First-principles data

In1 P1 Pt6 (P4/mmm) was studied in PET-MAD-S 1.6 (machine-learned potential), where its atomic volume equals 15.4 Å³/atom.
Within DFT-PBE, Ga3 Pt2 (P-3m1) is found to have an atomic volume of 17.0 Å³/atom. In the lab, Ga3 Pt2 (P-3m1) shows a volume of 15.95 Å³/atom (diffraction).
Within MACE-MPA-0 (machine-learned potential), ordered Zr0.25Hf0.75O2 (C222) is found to have an atomic volume of 14.4 Å³/atom.
As3 Rb1 Zn4 (P4/mmm) ((001) biaxial strain, ε = -1.5%) was studied in PET-OMat-S (machine-learned potential), where its atomic volume equals 23.2 Å³/atom. In experiments on unstrained As3 Rb1 Zn4 (P4/mmm), the volume is 22.52 Å³/atom (200 K, diffraction).
Within DFT-PBE, ordered In0.75Al0.25N (P3m1) is found to have an atomic volume of 14.6 Å³/atom.
Within DFT-PBEsol, Ge2 Pb1 Si1 (P3m1) is found to have an atomic volume of 26.1 Å³/atom.
As1 B1 In1 P1 (R3m) (at 7.5 gigapascals) was studied in DFT-PBE, where its atomic volume equals 16.7 Å³/atom.
Within DFT-PBEsol, wurtzite gallium antimonide is found to have an atomic volume of 28.5 Å³/atom.
O9 Sr3 Ti2 Zr1 (P4/mmm) ((001) biaxial strain, ε = +0.8%) was studied in MACE-MPA-0 (machine-learned potential), where its atomic volume equals 13.3 Å³/atom.
Within DFT-PBEsol, α-PbF2 (Pnma) (+1% biaxial strain in the (010) plane) is found to have an atomic volume of 16.0 Å³/atom. As measured, unstrained PbF2 (Pnma) has a volume of 15.91 Å³/atom (diffraction).
Al3 As2 Ga3 P4 (Pmm2) (+2% [010] uniaxial strain) was studied in DFT-PBE, where its atomic volume equals 22.0 Å³/atom.
orthorhombic antimony selenide ((100) biaxial strain, ε = +3%) was studied in MACE-MPA-0+D3(BJ) (machine-learned potential), where its atomic volume equals 28.2 Å³/atom. Experiment gives unstrained Sb2Se3 (Pnma) a volume of 27.09 Å³/atom (diffraction).
Within EAM (force field), Fe1 Ni1 Pt2 (Cmmm) is found to have an atomic volume of 12.7 Å³/atom.
Ga1 Hg1 (P2_13) (+2% [001] uniaxial strain) was studied in DFT-PBE, where its atomic volume equals 23.2 Å³/atom.
Within CHGNet 0.3.0 (machine-learned potential), Co1 O4 V1 (Cmmm) is found to have an atomic volume of 9.7 Å³/atom.
Ge4Se3S (Pm-3m) was studied in rSCAN, where its atomic volume equals 21.6 Å³/atom.
Na2YS2F (Cmmm) was studied in SevenNet-0 (machine-learned potential), where its atomic volume equals 21.9 Å³/atom.
bcc molybdenum was studied in DFT-PBEsol, where its atomic volume equals 15.4 Å³/atom. Experimentally, it has a volume of 15.57 Å³/atom (diffraction).
Co1 Cr1 Ta1 (P3m1) was studied in DFT-PBE, where its atomic volume equals 14.0 Å³/atom.
Bi2 Co2 In2 O9 (Pbam) was studied in PBE+U, where its atomic volume equals 14.1 Å³/atom.
Ga2 In1 O6 Y1 (R3) was studied in MACE-MPA-0 (machine-learned potential), where its atomic volume equals 11.7 Å³/atom.
Hf1 O8 Ta3 (Pmmm) (-3% [010] uniaxial strain) was studied in PET-MAD-S 1.6 (machine-learned potential), where its atomic volume equals 11.7 Å³/atom.
Ag2 Cu3 Ni1 Si2 (R3m) (at 3 gigapascals) was studied in DFT-PBE, where its atomic volume equals 13.3 Å³/atom.
rock-salt zinc sulfide was studied in DFT-PBEsol, where its atomic volume equals 15.8 Å³/atom. Experimentally, ZnS (16-layer polytype, P63mc) has a volume of 19.78 Å³/atom (diffraction).